We ran DFT-PBEsol on PtWNb2 [Immm] and found that its calculated Eg is 0.00 eV.
We ran DFT-PBEsol on PrPt5 [Cmmm] and found that its max. atomic spin moment ms is 1.856 μ_B.
We ran DFT (r2SCAN) on InTi2Hf [P4/mmm] and found that its E_form is -0.16 eV atom⁻¹.
When AlNbO4 (aluminum orthoniobate) [Cmmm] is calculated with DFT-PBEsol, the isotropic aggregate VS is 4.904 km/s and the elastic Debye temperature θD is 746.7 K.
We ran DFT-PBEsol on TlRbO2 [R3m] (remark: doubtful) and found that its static relative permittivity is 13.6.
When Y2AsN [P4/mmm] is calculated with PET-OMat-S (machine-learned potential), the lowest q = 0 optical phonon frequency ν_opt (minus sign if imaginary) is -190.6 cm-1.
We ran DFT-PBEsol on MgCa2PAs [Cmc21] and found that its E_form is -1.08 eV atom⁻¹.
When SrBaH3Cl [C2/m] is calculated with DFT (r2SCAN), the E_form is -1.23 eV atom⁻¹.
When In2AsN [P4/mmm] (at a pressure of 6 GPa) is calculated with hybrid DFT (HSE06), the calculated Eg is 0.00 eV.
We ran B3LYP on K2Li2TiSe4 [C222] (+0.75% shear strain between [100] and [001]) and found that its calculated Eg is 3.08 eV.
We ran MACE-MPA-0 (machine-learned potential) on SnCdLi2TeSe3 [Cm] and found that its bulk modulus B is 26 GPa.
When SnSe2O6 [P21/c] (biaxial ε∥ = +2.4%, (100) plane) is calculated with hybrid DFT (HSE06), the lowest q = 0 optical phonon frequency ν_opt (minus sign if imaginary) is 27.09 cm-1.
We ran DFT (LDA) on IrTaGe [F-43m] (remark: doubtful: it includes the strain energy of another functional's geometry) and found that its E_form is -0.59 eV atom⁻¹.
When Cd4MgO5 [I-4] (-1.5% strain applied along the [001] axis) is calculated with PBEsol0+SOC, the volume per atom is 14.8 Å3/atom.
When SrMgPtGe2 [I-4m2] (+2.25% biaxial strain in the (001) plane, other dimensions held) is calculated with PET-MAD-S 1.6 (machine-learned potential), the elastic strain energy is 9.589 meV atom⁻¹ and the average in-plane stress (tensile positive) is 3.229 GPa.
We ran r²SCAN+rVV10 on Al2CuIr [Cmme] and found that its average DOS within approximately ±0.2 eV of the Fermi level is 0.074 states/eV per atom.
When LaNiBi [F-43m] (+3.6% shear strain between [001] and [110]) is calculated with DFT (r2SCAN), the elastic strain energy is 2.683 meV atom⁻¹ and the τ is 0.944 GPa.
We ran SevenNet-l3i5 (machine-learned potential) on Sc2O2Se [P-3m1] (-2% strain applied along the [0001] axis) and found that its elastic strain energy is 2.596 meV atom⁻¹ and its uniaxial stress (+ tensile, − compressive) is -2.773 GPa.
When WMoPt4 [P4/mmm] (+2.4% uniaxial strain along [001], other dimensions held) is calculated with DFT-PBEsol, the average DOS within approximately ±0.2 eV of the Fermi level is 0.688 states/eV per atom, the elastic strain energy is 11.58 meV atom⁻¹ and the uniaxial stress (+ tensile, − compressive) is 9.993 GPa.
We ran PET-OMat-S (machine-learned potential) on Ga3B4P7 [R3m] and found that its GH is 78.50 GPa, its VRH Young's modulus is 190.5 GPa, its elastic constant C11 is 207.4 GPa, its elastic constant C12 is 50.10 GPa, its elastic constant C13 is 51.82 GPa and its elastic constant C33 is 284.6 GPa.
When LuCa2S3 [P-3m1] is calculated with DFT-PBEsol, the lowest q = 0 optical phonon frequency ν_opt (minus sign if imaginary) is 105.2 cm-1.
When KH2SI [Pmma] is calculated with hybrid DFT (HSE06), the calculated direct band gap is 4.887 eV and the hole effective mass (harmonic mean over directions) is 1.664 m0.
When CuBaO4 [P-1] is calculated with DFT (r2SCAN), the lowest q = 0 optical phonon frequency ν_opt (minus sign if imaginary) is 81.10 cm-1.
When RuIrO4 [Cmmm] (1/1 superlattice) is calculated with hybrid DFT (HSE06), the calculated Eg is 0.00 eV.
When RhRbS2 [R3m] is calculated with DFT-PBEsol (remark: without LO-TO splitting), the ω_max(Γ) is 325 cm-1.
We ran DFT-PBEsol on AuK5O2S [P4/mmm] and found that its average electron effective mass is 0.94 m0.
When La6SbAs3Se2 [C2] (in the Y6SbAs3Se2 lattice) is calculated with PET-OMAD-S (machine-learned potential), the lowest q = 0 optical phonon frequency ν_opt (minus sign if imaginary) is 46.16 cm-1.
We ran DFT (r2SCAN) on B19 IrW [Pmma] and found that its unit-cell parameter a is 4.457 Å, its b-axis length is 2.766 Å, its unit-cell parameter c is 4.826 Å, its ρ is 20.99 g/cm3, its mean NN distance is 2.721 Å and its min. Ir–1NN distance is 2.721 Å. As measured, IrW (Pmma) has a = 4.452, b = 2.76, c = 4.811 Å (on the paper's own axes).
We ran PET-MAD-S 1.6 (machine-learned potential) on GaLa2Te [Cmcm] and found that its GH is 21.57 GPa, its VRH Young's modulus is 56.57 GPa, its Voigt-Reuss-Hill Poisson ratio ν_VRH is 0.312, its longitudinal wave velocity of the polycrystalline aggregate is 3.536 km/s, its isotropic aggregate VS is 1.850 km/s and its elastic Debye temperature θD is 195.5 K.
When Pb2GeTe2F2 [P-4m2] is calculated with hybrid DFT (HSE06), the ρ is 7.131 g/cm3, the mean NN distance is 2.701 Å, the unit-cell parameter a is 4.220 Å, the unit-cell parameter c is 10.20 Å and the Pb-site bond length averaged over the 4 nearest neighbours is 2.571 Å.
We ran DFT (r2SCAN) on tiemannite (mercury(II) selenide) and found that its volume per atom is 29.6 Å3/atom. In experiments on it, the volume is 28.15 Å³/atom (diffraction).
When SnCa4As7 [Cm] is calculated with DFT (r2SCAN), the E_form is -0.81 eV atom⁻¹.